Computed values

## Hf15BaO31 in #1
r²SCAN results
modulus of elasticity in shear: 84 GPa
modulus of elasticity in tension: 220 GPa

## Ag2CuO4Se in #2
r2SCAN+rVV10 results
cell volume per atom: 13.6 Å^3/atom

## LaCaO2 in #227
r²SCAN results
E_f: -3.06 eV per atom

## inverse trirutile WV2O6
r2SCAN+U results
cell volume per atom: 10.7 Å^3/atom
experiment: volume = 10.54 Å³/atom (diffraction)

## ScMo(BO3)2 in C2/c
a test of r2SCAN's magnetic order (no splitting calculated) results
remark: not an altermagnet
mean altermagnetic spin-splitting energy calculated with the HSE06 hybrid functional: 0.000 eV

## CuLa3O4N in #12
r²SCAN results
total magnetic moment per atom: 0.00 μB/atom

## Ta2Fe4AlSi in P4/mmm, double counting: fixed, bands: r2scan, kelvin: 600
r2SCAN+DMFT at 600 K with a fixed double counting results
DMFT magnetic-ion character of the band-edge states (lesser of the two edge values, 0 if there is no gap or a broad band defines it): 0.00 %

## VGaO2 in #166
r²SCAN results
K0: 120 GPa

## MoVO5 in #31
HSE results
calculated Eg (direct): 1.75 eV
experiment: MoVO5 (P4/n): band gap = 1.6 eV (photoacoustic spectroscopy)

## Mg4Si2O7(NH2)(OH) in Cm, (10-1) surface
r2SCAN+rVV10 results
surface energy σ: 0.90 J/m²

## NbLuO3 in #148
r²SCAN results
cell volume per atom: 13.6 Å^3/atom

## simple cubic Bi in #221, non-spin-polarized
r2SCAN+rVV10 results
cell volume per atom: 33.8 Å^3/atom
experiment: Bi (R-3m): volume = 35.39 Å³/atom (diffraction)

## WRuIr2Pt in Cm
r²SCAN results
E_f: -0.15 eV per atom

## NiRhSe4 in P21/c
r²SCAN results
maximum magnetic moment on an individual atom: 0.98 μ_B
spontaneous magnetization: 0.00 T
absolute spin polarisation at the Fermi level: 0.00 %
FM stabilisation energy against the most favourable competing order: -45 meV per magnetic atom

## WRh2O6 in #162
r2SCANh results
total magnetic moment per atom: 0.00 μB/atom

## NbS3 in #11
HSE results
calculated electronic band gap: 0.00 eV
experiment: NbS3 (type II, P21/m): band gap = 0.38 eV (Peierls (CDW) gap 2Δ, below the Peierls transition, resistivity)